Calculated properties

rSCAN gives BaCl2 (barium dichloride) in Pnma (-2.25% biaxial strain in the (100) plane, other dimensions held) a theoretical lowest direct bandgap of 5.356 eV. GGA-PBE gives ordered Hg0.25Zn0.75Se0.5Te0.5 in P3m1 (remark: doubtful) a C44 of 16.23 GPa, an isotropic Poisson ratio (VRH) of 0.333, a longitudinal sound velocity vl (polycrystalline) of 3.357 km s⁻¹, a transverse wave speed cT in a polycrystalline solid of 1.681 km s⁻¹ and a Debye temperature from elastic constants of 184.3 K. PET-OMAD-S (machine-learned potential) gives ScN (scandium(III) nitride) in P63/mmc (at 10 GPa) (remark: without LO-TO splitting) a highest-frequency Γ mode without LO–TO splitting of 560 1/cm. Experiment gives ScN (Fm-3m) a highest zone-centre phonon of 340.7 cm⁻¹ (film, spectroscopic ellipsometry). SevenNet-l3i5 (machine-learned potential) gives TlGaSb2 in P-4m2 a C44 of 11.82 GPa, an isotropic Poisson ratio (VRH) of 0.367, a longitudinal sound velocity vl (polycrystalline) of 2.837 km s⁻¹, a transverse wave speed cT in a polycrystalline solid of 1.300 km s⁻¹ and a Debye temperature from elastic constants of 134.0 K. r²SCAN+rVV10 gives a sheet of HfTaS2Te2 a DOS within ~0.2 eV of EF of 0.463 states/eV per atom. r²SCAN+D3(BJ) gives ordered In0.5Ga0.5P0.5As0.5 in Cm a theoretical lowest direct bandgap of 0.789 eV. MACE-MPA-0 (machine-learned potential) gives Li2CS3 in P63/mcm a Voigt–Reuss–Hill shear modulus of 21.66 GPa, a polycrystalline Young's modulus (Hill) of 55.10 GPa, a C11 of 86.04 GPa, a C12 of 39.39 GPa, a C13 of 15.49 GPa and a C33 of 62.08 GPa. GGA-PBEsol predicts that CaSrSn2O6 in P4/mmm has a volume of 13 A^3/atom.